DFT (r2SCAN) gives rhombohedral IrOs3MnTi3 in R-3m a bulk modulus of 253 GPa. evGW0 from PBE gives Li2BeF4 in Fd-3m a smallest direct gap from eigenvalue self-consistent GW0 of 14.83 eV. DFT (r2SCAN) predicts that orthorhombic ZrAg2BaS4 in I222 has a volume per atom of 25.4 Å³/atom. HSEsol gives orthorhombic SnAg2SrSe4 in Ama2 an E_form of -0.80 eV per atom. r2SCAN+rVV10 predicts that tetragonal GdBa2KTe4 in I-4m2 has a calculated energy gap of 1.27 eV. hybrid DFT (HSE06) gives tetragonal TaAlLi2O5 in P4/nmm a calculated energy gap of 5.92 eV. DFT (r2SCAN) gives KSi2O3N in P21 a volume per atom of 14.7 Å³/atom. DFT (r2SCAN) predicts that trigonal In4Rb2O7 in P-31m has an E_form of -1.77 eV per atom. r2SCAN+rVV10 gives monoclinic Nb4BaCs2Se12 in Cm a calculated energy gap of 0.00 eV. DFT (r2SCAN) gives tetragonal VNbAs in P4/nmm a net magnetization of 0.00 μB/atom. r2SCAN+U gives SrMnO2 in P3121 a ρ_calc of 4.54 g cm⁻³. DFT (r2SCAN) predicts that trigonal MoAl5N4 in P3m1 has a bulk modulus of 183 GPa. DFT (r2SCAN) predicts that rhombohedral RuPdF6 in R-3 has a FM stabilisation energy against the most favourable competing order of -32 meV per magnetic atom. DFT (r2SCAN) predicts that orthorhombic AgBa in Pnma has a volume per atom of 36.1 Å³/atom. In the lab, AgBa (Pnma) shows a volume of 35.86 Å³/atom (diffraction). r2SCAN+rVV10 gives orthorhombic Bi2O3 in Pnma an E_form of -1.30 eV per atom. In experiments on Bi2O3 (monoclinic, P21/c), the formation enthalpy is -574 kJ/mol (298 K). DFT (PBE) predicts that Zr2Ti3ZnSb3 in P63/mcm has a ρ_calc of 7.21 g cm⁻³, an E_compound − E_competing phases of 51 meV atom⁻¹, an energy of cohesion of 4.71 eV per atom and a N(E_F) of 0.63 per eV per atom. r2SCAN+rVV10 gives orthorhombic AlMn2NaO6 in Cmcm an E_form of -2.40 eV per atom. hybrid DFT (HSE06) gives orthorhombic Cs2As3 in Fmmm a calculated direct gap E_g^dir of 1.00 eV. DFT (r2SCAN) predicts that triclinic CoNa3O3 in P-1 has an E_form of -1.50 eV per atom. G₀W₀@r2SCAN (with r2SCAN's spin-orbit coupling added) gives LuAl3C3 in P63/mmc a calculated min. direct gap (G0W0, incl. SOC) of 2.00 eV and a calculated offset of the smallest direct gap above the band gap in G0W0 with SOC of 1.24 eV. hybrid DFT (HSE06) gives Ca2AuBi in Fm-3m a calculated energy gap of 0.00 eV. hybrid DFT (HSE06) gives rhombohedral Pb3Tl4Te2Se3 in R-3m a calculated energy gap of 0.30 eV. DFT (PBE) predicts that cubic Al2BeO4 in Fd-3m has a volume per atom of 8.4 Å³/atom. As measured, Al2BeO4 (Pnma) has a volume of 8.12 Å³/atom (298 K, diffraction). DFT (PBEsol) gives hexagonal Rh3Ru3Ca2B4 in P6/mmm a net magnetization of 0.00 μB/atom. G₀W₀@r2SCAN, before the exciton predicts that BaSrZrSnO6 in F-43m has a one-shot GW bandgap before subtracting the exciton binding energy of 6.53 eV. DFT (PBE) gives monoclinic SnZrS4 in P2/m a calculated direct gap E_g^dir of 0.81 eV. r2SCAN+rVV10 gives GdBrCl in R3m an exfoliation energy per unit area of 13.3 meV Å⁻². DFT (PBE) gives orthorhombic ZrCs2Te2S in Cmcm a calculated direct gap E_g^dir of 1.02 eV. r2SCAN+U gives tetragonal MoO3 in P4/ncc a calculated direct gap E_g^dir of 1.11 eV. As measured, MoO3 (orthorhombic alpha-MoO3, Pnma) has a smallest direct gap of 3.2 eV (nanostructure, diffuse reflectance spectroscopy). DFT (r2SCAN) gives ThP2 in I4mm a calculated energy gap of 0.00 eV. DFT (PBE) gives double perovskite Ca2FeOsO6 in P21/c a highest magnetic moment on any atom of 3.54 μB, a spontaneous magnetization of 0.20 T and a FM stabilisation energy against the most favourable competing order of 13 meV per magnetic atom. DFT (r2SCAN) gives NaVP2S6 in P2/c a highest magnetic moment on any atom of 1.64 μB, a spontaneous magnetization of 0.00 T and a FM stabilisation energy against the most favourable competing order of -64 meV per magnetic atom.